DFT results

When InY4Se3 [I4/mmm, tetragonal] is calculated with r²SCAN+rVV10, the cell volume per atom is 25.2 Å³/atom.

When MgIn2Te4 [Ama2] is calculated with PET-OMAD-S (machine-learned potential), the cell volume per atom is 34.4 Å³/atom.

When TiRh [P4/mmm] is calculated with MACE-MPA-0 (machine-learned potential), the cell volume per atom is 14.9 Å³/atom. When TiRh (P4/mmm) is measured, the volume is 14.60 Å³/atom (diffraction).

When Cu2Sb2S5 [C2/m, monoclinic] is calculated with r²SCAN+D3(BJ), the cell volume per atom is 21.5 Å³/atom.

When HgZnSSe [Cm] is calculated with Stillinger-Weber (force field), the cell volume per atom is 23.8 Å³/atom.

We ran optB88-vdW on Ga4AlBN4Bi2 [Cm, monoclinic] and found that its cell volume per atom is 17.4 Å³/atom.

We ran DFT (PBEsol) on Ga5SbAs2Se3 [Pmm2, orthorhombic] and found that its cell volume per atom is 24.8 Å³/atom.

We ran DFT (LDA) on NbTaSr2N2O4 [I4, tetragonal] and found that its cell volume per atom is 12.7 Å³/atom.

We ran EAM (force field) on PtNi6Cu [P4/mmm] and found that its cell volume per atom is 11.2 Å³/atom.

When Al3PdNi4 [P4/mmm, tetragonal] is calculated with DFT (r2SCAN), the cell volume per atom is 12.0 Å³/atom.

When Rh2IrCoTi2 [P2/c, monoclinic] is calculated with MACE-MPA-0 (machine-learned potential), the cell volume per atom is 14.1 Å³/atom.

We ran PBE0-1/3 on Ga6PSb5 [C2, monoclinic] and found that its cell volume per atom is 26.9 Å³/atom.